Compound  Space group  Case  Method  Remark  Result  experiment
Nb2Mn3Si  P63/mmc  (11-20) surface  r²SCAN  -  oxygen adsorption energy calculated with the r²SCAN functional -2.47 eV; nitrogen adsorption energy calculated with the r²SCAN functional -2.46 eV; difference in adsorption energies (N minus O) at the r²SCAN level 0.008 eV  -
Ta2HfTe6  P-31m, No. 162  -  vdW-DF-cx  -  V/N 26.7 Å^3/atom  -
CuSbSe  Pnma  (011) surface  r²SCAN  -  workfunction 4.84 eV  -
LiBS2  I-42d, No. 122  -  r2SCAN+rVV10  -  electron DOS mass 0.43 m_e; DOS effective mass md* for holes 0.52 m_e; minimum energy separation to the next conduction band for states near the CBM 2.46 eV; electron effective mass in the lightest direction 0.31 m_e; effective electron mass mn* in the direction of largest mass 0.51 m_e; magnitude of the exchange splitting of the conduction band edge 0.00 eV  -
Zr15TaO32  P1  -  r²SCAN  -  largest atom-resolved magnetic moment 0.29 μB; saturation magnetization 0.00 T; ferromagnetic stabilization energy relative to the lowest competing magnetic order -2 meV per magnetic atom  -
Sn2Pt3Sb4  Pm, No. 6  -  PBEsol  -  incompressibility 109 GPa  -
Be5Te3Se2  C2, No. 5  -  r²SCAN  -  V/N 20.4 Å^3/atom  -
Ti2In2O7  C2/m, No. 12  -  DD-RSH-CAM with spin-orbit coupling  -  calculated band-gap energy 6.14 eV  -
Hf2AsTe2(0001)  R-3m, No. 166  -  r2SCAN+rVV10  -  surface energy σ 0.18 J/m^2  -
Zn16ZrTi7O32  C2  -  r2SCANh  -  calculated band-gap energy 3.84 eV  -
ThFeAl4  Cmcm  -  r²SCAN  -  largest atom-resolved magnetic moment 1.69 μB; saturation magnetization 0.00 T; Fermi-level spin polarization magnitude 0.00 %; ferromagnetic stabilization energy relative to the lowest competing magnetic order -39 meV per magnetic atom  -
In7Au4Ca3(112)  C2/m, No. 12  -  r²SCAN  -  Ead (intact NH3, r2SCAN) -0.96 eV  -
Ni5Ge2  P63cm, No. 185  -  PBEsol  -  net magnetic moment μ 0.00 μB per atom  -
Be2Si2AsP3  C2, No. 5  -  HSEsol  -  V/N 16.9 Å^3/atom  -
BeCdSi2P4  I-4  -  r2SCAN+rVV10  -  V/N 18.8 Å^3/atom  -
AgBiP2Se6  R-3  -  DD-r2SCANH with spin-orbit coupling  -  calculated band-gap energy 1.75 eV  band gap = 1.6 eV (an indirect gap, at 20 K, by optical transmission, on a thin flake)
Fe3NaO5  Cmcm, No. 63  -  r2SCAN+U  -  net magnetic moment μ 0.00 μB per atom  -
In3Au2Li3  R3m, No. 160  -  r²SCAN  -  V/N 18.0 Å^3/atom  -
BeCu2GeTe4  I-4, No. 82  -  r2SCAN+rVV10  -  calculated band-gap energy 0.17 eV  -
Co7W(0001)  P-6m2, No. 187  -  RPBE  -  Ead of H using RPBE -0.51 eV; Ead of S using RPBE -1.96 eV; difference in energy of adsorption (H minus S) at the GGA-RPBE level 1.45 eV  -
ReYB4(110)  Pbam, No. 55  -  r2SCAN+rVV10  -  workfunction 3.91 eV  -
NbZrB2  Amm2, No. 38  -  r2SCAN+rVV10  -  incompressibility 222 GPa  -
Al4GeO8  C2/m, No. 12  Mg interstitial  the study of a defect (r2SCAN, against HSE06's band edges)  -  formation energy of the defect with the Fermi level at mid-gap, under growth conditions that favour it 1.55 eV; formation energy of the interstitial with the Fermi level at midgap, referenced to the pure element -1.91 eV  -
W5Nb5Ta2(100)  C2/m, No. 12  -  r²SCAN  -  surface energy σ 3.03 J/m^2  -
SrCu3Ga2  Cmcm  -  r²SCAN  -  V/N 17.5 Å^3/atom  -
OF2  Pnma, No. 62  -  r2SCAN+rVV10  -  hole polaron level depth (ε_pol − E_VBM) 0.93 eV; EST (hole) 0.257 eV  -
C12N2F10  C2/c  (100) surface  r2SCAN+rVV10  -  surface energy σ 0.11 J/m^2  -
La6P5(131)  C2/m, No. 12  -  r²SCAN  -  Ead (intact NH3, r2SCAN) -0.77 eV  -
Pt5Sc3  P-62m, No. 189  -  r²SCAN  -  net magnetic moment μ 0.00 μB per atom  -
InCa2PN4(310)  I-4, No. 82  -  r²SCAN  -  VBM depth below vacuum 2.78 eV  -
HgNaPO4  Cmcm, No. 63  -  r²SCAN  -  density 5.95 g/cm3; E_hull (compound itself excluded from the hull) -29 meV per atom; cohesive energy 4.22 eV/atom  -
Zn2ZrMg(100)  P4/mmm, No. 123  -  r²SCAN  on the ZrZn side of (100), next to Zr  r2SCAN E_act for H2_ads dissociation 0.14 eV; r2SCAN transition-state energy for H2 dissociation -0.27 eV  -